Experimentally, Sr2NiWO6 (I4/m) has an ordered moment of 1.9 μB (for Ni, give or take 0.2, at 1.5 K, by neutron diffraction, on a powder). At the hybrid DFT (HSE06) level, cubic Sr₂NiWO₆ shows a maximum local spin moment of 1.733 μ_B.
In experiments on MnCO3 (R-3c), the ordered moment is 5 μB (calcite, for Mn). At the DFT (r2SCAN) level, rhodochrosite (MnCO₃) in R3̄c, #167 shows a maximum local spin moment of 4.259 μ_B.
According to DFT-PBEsol, Fe substituting for Zn in MgCd2ZnS4 in P3m1 (1 in 4) has a maximum local spin moment of 3.273 μ_B.
In experiments on MnS (α, Fm-3m), the ordered moment is 5 μB (for Mn, 4.2 K). At the optB86b-vdW+U level, MnS in I4̄m2, #119 shows a maximum local spin moment of 4.459 μ_B.
At the LDA+U level, Ni2HfTiO6 in R3 shows a maximum local spin moment of 1.719 μ_B.
According to DFT-PBEsol, a neutral tin vacancy (site 2 of 2) in HfSnO₄ in Cm, #8 (36-atom simulation cell) has a maximum local spin moment of 0.873 μ_B.
When CoCl2 (R-3m) is measured, the ordered moment is 3.1 μB (rhombohedral, for Co, neutron diffraction). At the LDA (VWN) level, CdCl2-type CoCl₂ in R3̄m, #166 shows a maximum local spin moment of 2.484 μ_B.
At the DFT-PBEsol level, a (0001)-cut slab of Gd₂O₃ (thickness ≈ 12 Å, S substituted for the outermost O) shows a maximum local spin moment of 6.856 μ_B.